First-principles data

Crystal	Symmetry	System	Method	Result	measured
HfV6P4 (hafnium vanadium phosphide)	P-6m2, No. 187	neutral Hf antisite on the vanadium site (Hf_{V}) (4-fold site), supercell of 33 atoms	HSE	DOS within ~0.4 eV of E_F 0.563 states/eV per atom	-
Ta2W3C5 (tantalum tungsten carbide)	Amm2, No. 38	neutral Ta vacancy (VTa), 30-atom supercell, referenced to the pure elements	GGA-PBEsol	defect formation enthalpy ΔH_f 5.66 eV	-
LaAuGe (lanthanum gold germanide)	P6_3/mmc, No. 194	-	r²SCAN	average volume per atom 24.0 A^3/atom	LaAuGe (P63mc): volume = 23.45 Å³/atom (diffraction)
intermetallic Ca2CdBi2	Cmc2_1, No. 36	In on the Cd site (InCd), substituted fraction x = 1/6	vdW-DF	theoretical HOMO-LUMO energy gap ΔE_HL 0.000 eV	-